compound & space group & system & theory & heat of formation [eV atom⁻¹] & experiment \\
\hline
Os$_2$HfAl & Fm-3m, cubic & - & DFT (r2SCAN) & -0.56 & - \\
AlSbF6 & R-3 & - & DFT (r2SCAN) & -3.07 & - \\
Ca(O$_2$)$_2$ & P4$_2$/mnm, tetragonal & - & DFT (r2SCAN) & -1.17 & - \\
YGe2 & I41/amd & no spin & DFT (r2SCAN) & -0.57 & - \\
TaNiSn & F-43m, cubic & - & DFT (PBE) & -0.07 & - \\
Li$_8$SnAs & R-3m, rhombohedral & - & DFT (PBE) & -0.43 & - \\
UMo$_2$B$_6$ & Immm, orthorhombic & no spin & DFT (r2SCAN) & -0.46 & - \\
LuAlO$_3$ & P6$_3$cm, hexagonal & - & DFT (r2SCAN) & -3.56 & - \\
Zn3VSiN5 & P21 & - & DFT (r2SCAN) & -0.73 & - \\
UPt2 & Cmcm & - & DFT (PBE) & -0.72 & - \\
CsBrF$_6$ & R-3, rhombohedral & - & r2SCAN+rVV10 & -1.64 & - \\
BeFe$_2$(TeO$_3$)$_4$ & Cc, monoclinic & - & r2SCAN+U & -1.49 & - \\
RhBS$_2$ & I-42d, tetragonal & - & r2SCAN+rVV10 & -0.24 & - \\
Rb$_2$Be$_2$O$_3$ & P2$_1$/c, monoclinic & - & DFT (r2SCAN) & -2.24 & - \\
BiCu$_2$O$_4$ & I4$_1$/a, tetragonal & - & DFT (r2SCAN) & -0.94 & - \\
CuCl$_4$ & P2$_1$/c, monoclinic & - & DFT (r2SCAN) & -0.45 & - \\
B$_2$Se$_2$S & Cmcm, orthorhombic & - & vdW-DF3-opt2 & -0.09 & - \\
Mg3(PO4)2 & R-3m & - & DFT (r2SCAN) & -2.76 & Mg3(PO4)2 (P21/c): formation enthalpy = -3780 kJ/mol (powder, 298 K, tabulated thermochemical value) \\
Mn$_5$F$_{16}$ & P-1, triclinic & - & r2SCAN+U & -2.63 & - \\
Y2CuO4 & Cmce & - & r2SCAN+rVV10 & -3.02 & - \\
Fe$_4$Co$_3$Ni & R-3m, rhombohedral & - & DFT (r2SCAN) & -0.15 & - \\
Be7O6F2 & Cm & - & DFT (r2SCAN) & -3.03 & - \\
LiNi$_2$Sn & Pm-3m, cubic & - & DFT (r2SCAN) & -0.03 & - \\
NaVWO$_6$ & P3, trigonal & - & DFT (r2SCAN) & -2.38 & - \\